{"formula": "Au1 F6 Rb1", "sg": "R-3", "case": "temperature: 300", "xc": "Boltzmann equation in PET-MAD, on a structure that the potential relaxed and DFT didn't", "relative weight of the four-phonon channel in the scattering of phonons that carry heat, from MLIP-based Boltzmann transport at 300 K [%]": 25, "phonon mean-free-path at a normalised accumulated thermal conductivity of 0.5 at 300 K (Peierls–Boltzmann equation, ML interatomic potential) [nm]": 5.6}
{"formula": "Ga3 P2 Si5", "sg": "R3m", "xc": "PBEsol, at 300 K with vibrations", "PBEsol volume at 300 K including vibrational effects [Å³ per atom]": 20.47}
{"formula": "CaCu5-type SrCu5", "sg": "P6/mmm", "xc": "r2SCAN, from the optical spectrum", "conduction-electron plasma energy [eV]": 5.82}
{"formula": "Cs2HfP2", "sg": "Ibam", "xc": "G0W0 from r2SCAN", "lowest direct r2SCAN+G0W0 bandgap [eV]": 1.92, "offset of the smallest direct gap above the band gap in G0W0 starting from r2SCAN [eV]": 0.10}
{"formula": "CaIrN", "sg": "P4/mmm", "xc": "r2SCAN+rVV10", "formation energy per atom [eV per atom]": -0.76}
{"formula": "CdGeO3", "sg": "C2/c", "xc": "hybrid DFT (HSE06)", "cell volume per atom [Å³ per atom]": 13.2, "expt.": "volume 13.41 Å³/atom (diffraction)"}
{"formula": "NaGa2", "sg": "Imma", "xc": "PBEsol, harmonic", "PBEsol frequency of the lowest zone-center optical mode (imaginary given as negative) [cm⁻¹]": 83, "ω_max(Γ) (PBEsol, no NAC) [cm⁻¹]": 191, "lowest phonon frequency at cell-doubling q-points (PBEsol, negative if imaginary) [cm⁻¹]": 35, "largest imaginary phonon frequency from PBEsol (shown as negative, 0 if none) [cm⁻¹]": 0, "maximum lattice vibrational frequency at the PBEsol level [cm⁻¹]": 204, "average phonon frequency (PBEsol) [cm⁻¹]": 131}
{"formula": "Cs4(N3)3Br", "sg": "P42/mmc", "xc": "DFT (r2SCAN)", "cell volume per atom [Å³ per atom]": 24.3}
{"formula": "Ca3 Ga2 P4", "sg": "C2/c", "xc": "DFT (r2SCAN)", "mass per unit volume [g/cm³]": 3.18, "signed distance to the hull of all other phases (positive above) [meV per atom]": -3, "cohesive energy per atom [eV per atom]": 3.88, "expt.": "density 3.174 g/cm³ (monoclinic, single crystal, 200 K, X-ray density)"}
{"formula": "As2 Cu3 Na1 Ni1", "sg": "R3m", "xc": "DFT (r2SCAN)", "transport spin polarization (negative if minority spins dominate) [%]": 0.0, "lowest plasma frequency ωp along any direction [eV]": 1.50, "largest plasma energy ħω_p along any direction [eV]": 4.79, "resistivity–MFP product [10⁻¹⁶ Ω m²]": 15.6, "ρλ along the best axis [10⁻¹⁶ Ω m²]": 11.1, "resistivity scaling figure of merit ρ0 × λ (worst axis) [10⁻¹⁶ Ω m²]": 81.7}
{"formula": "Li11N2S2", "sg": "R-3m", "xc": "DFT (r2SCAN)", "cell volume per atom [Å³ per atom]": 13.7}
{"formula": "F2 Li1 Na1", "sg": "P3m1", "xc": "r2SCAN+rVV10", "remark": "without LO-TO splitting", "highest-frequency Γ mode without LO–TO splitting [cm⁻¹]": 639}
{"formula": "Sn3(PO4)F3", "sg": "R3", "xc": "hybrid DFT (HSE06)", "calculated Eg [eV]": 4.88, "expt.": "optical gap 4.31 eV (at room temperature, by diffuse reflectance, on a powder)"}
{"formula": "K1 P4 Pd3", "sg": "P6/mmm", "case": "element: K", "xc": "PBEsol, harmonic", "PBEsol frequency of the lowest zone-center optical mode (imaginary given as negative) [cm⁻¹]": 27, "ω_max(Γ) (PBEsol, no NAC) [cm⁻¹]": 551, "lowest phonon frequency at cell-doubling q-points (PBEsol, negative if imaginary) [cm⁻¹]": -41, "largest imaginary phonon frequency from PBEsol (shown as negative, 0 if none) [cm⁻¹]": -41, "maximum lattice vibrational frequency at the PBEsol level [cm⁻¹]": 551}
{"formula": "northupite (Na3Mg(CO3)2Cl)", "xc": "DFT (r2SCAN)", "formation energy per atom [eV per atom]": -2.05}
{"formula": "F3 K1", "sg": "P4/mbm", "xc": "G0W0 with spin-orbit coupling", "calculated Eg [eV]": 6.79}